GW (G₀W₀@PBEsol) gives Sc<sub>2</sub>Ge<sub>2</sub>Se<sub>5</sub> (P-3m1, no. 164) a calculated bandgap of 1.07 eV.
r2SCAN predicts that CaCuP (P63/mmc) (+1.5% biaxial strain in the (0001) plane, other dimensions held) has a calculated bandgap of 0.17 eV. In the lab, CaCuP (hexagonal, planar Cu-P sheets, P63/mmc) shows a band gap of 0.9 eV (film, optical transmission and reflection).
vdW-DF predicts that SnMoSe4 (P3m1) has a minimum optical phonon frequency ω<sub>min</sub> at the Γ point (imaginary modes negative) of -72.94 1/cm.
PBE predicts that Mn<sub>6</sub>IrCoN<sub>2</sub> (Fm-3m, no. 225) has a heat of formation of -0.13 eV/atom.
MS2 predicts that a free-standing 2D crystal of VSeTe has a total magnetic moment per atom of 0.33 μ_B/atom.
MACE-MPA-0 (machine-learned potential) gives Zn<sub>4</sub>SSe<sub>2</sub>Te (P3m1, no. 156) (remark: without LO-TO splitting) a highest optical phonon frequency at Γ of 286 1/cm.
MACE-MPA-0 (machine-learned potential) predicts that cubic titanium carbide (under uniaxial strain of +1% in the [001] direction) has a V/N of 10.2 A^3/atom. Measurements on unstrained TiC (Fm-3m) find a volume of 10.13 Å³/atom (diffraction).
PBE predicts that Nb3WO8 (P2/m) (-1% biaxial strain in the (001) plane) has a V/N of 11.7 A^3/atom.
r2SCAN+D3(BJ) predicts that Ba<sub>6</sub>GaN<sub>5</sub> (P6<sub>3</sub>/mcm, no. 193) has a second-order elastic constant C<sub>44</sub> of 6.24 GPa and a Poisson's ratio (Hill) of 0.386.
PBE predicts that W2F5 (Imma) (remark: doubtful: a missing or small moment may come from starting with too little spin, or none) has an average DOS within approximately ±0.4 eV of the Fermi level of 0.863 states/eV per atom.
PBE gives CsRbPb2Br6 (P4/mmm) (remark: doubtful: it includes the strain energy of another functional's geometry) a heat of formation of -1.41 eV/atom.
SevenNet-l3i5 (machine-learned potential) predicts that ferroelectric LiNbO3 (R3c) has a V/N of 11.1 A^3/atom. When LiNbO3 (R3c) is measured, the volume is 10.62 Å³/atom (293 K, diffraction).